Formula	Symmetry	Case	Functional	Remark	Result	observed
NbWSe4	P-6m2	-	WC	-	DOS within ~0.2 eV of EF 0.462 states/eV per atom	-
Al5P4As	I-4	-1.2% uniaxial strain along [001]	DFT-PBEsol	-	calculated Eg^dir 1.889 eV	-
rosiaite-type SrSb2O6	-	-	DFT-PBE	-	a 5.353 Å; unit-cell edge length c 5.464 Å; mass density 5.231 g/cm³; mean NN distance 2.084 Å; shortest bond length from Sr to its first coordination sphere 2.580 Å; maximum first-shell Sr–neighbour separation r_max 2.580 Å	a = 5.272, c = 5.366 Å
hexagonal VSeTe	P-6m2, No. 187	P-6m2 ordered phase, 5% dissimilar pairs	PET-OMat-S (machine-learned potential)	doubtful: it includes the strain energy of another functional's geometry	energy measured from that of the P-6m2 ordering with an unlike-pair fraction of 30% -7.655 meV/atom	-